{"formula": "NaLiZrSe3", "sg": "C2/m", "case": "(001)-plane biaxial strain: +0.8%", "xc": "PET-MAD-S 1.6 (machine-learned potential)", "atomic volume [Å^3/atom]": 22.6}
{"formula": "CH5NO2", "sg": "Pc", "case": "P = 1 GPa", "xc": "r²SCAN+D3(BJ)", "atomic volume [Å^3/atom]": 8.0}
{"formula": "ordered Mg0.5Cd0.5Ag", "sg": "Fm-3m", "xc": "vdW-DF-cx", "atomic volume [Å^3/atom]": 18.2, "expt.": "volume 18.29 Å³/atom (diffraction)"}
{"formula": "Nb6MoZn", "sg": "I4/mmm", "xc": "PET-OMat-S (machine-learned potential)", "atomic volume [Å^3/atom]": 17.6}
{"formula": "zinc monoantimonide", "sg": "P-1", "xc": "DFT-r2SCAN", "atomic volume [Å^3/atom]": 26.2, "expt.": "ZnSb (Pbca): volume 24.41 Å³/atom (diffraction)"}
{"formula": "WReS3Te", "sg": "P3m1", "xc": "rVV10", "atomic volume [Å^3/atom]": 20.0}
{"formula": "MgNiO2", "sg": "I4_1/amd", "case": "(001)-plane biaxial strain: +2%", "xc": "DFT-PBEsol", "remark": "not the ground state", "atomic volume [Å^3/atom]": 9.3}
{"formula": "Sc2RuCd2", "sg": "I4/mmm", "xc": "TM", "atomic volume [Å^3/atom]": 19.2}
{"formula": "HfTi2SiC4", "sg": "P3m1", "case": "(0001)-plane biaxial strain: +1.6%", "xc": "DFT (LDA)", "atomic volume [Å^3/atom]": 12.6}
{"formula": "ZrSnSSe3", "sg": "P3m1", "case": "P = 0.5 GPa", "xc": "rVV10", "atomic volume [Å^3/atom]": 25.5}
{"formula": "Sc3H2FBr3I3", "sg": "Cm", "xc": "vdW-DF-cx", "atomic volume [Å^3/atom]": 21.8}
{"formula": "Fr2MoCuI6", "sg": "Fm-3m", "case": "P = 1 GPa", "xc": "r²SCAN+rVV10", "remark": "not the ground state", "atomic volume [Å^3/atom]": 36.0}
{"formula": "VMoIrCu", "sg": "Pmmm", "xc": "WC", "atomic volume [Å^3/atom]": 13.4}
{"formula": "MgZn2O3", "sg": "I-4m2", "xc": "PBEsol+D3", "atomic volume [Å^3/atom]": 11.8}
{"formula": "BaCuPF", "sg": "P4/nmm", "xc": "DFT-PBEsol", "atomic volume [Å^3/atom]": 18.7}
{"formula": "SrFe2PAs", "sg": "I4mm", "xc": "DFT-PBEsol", "atomic volume [Å^3/atom]": 16.6}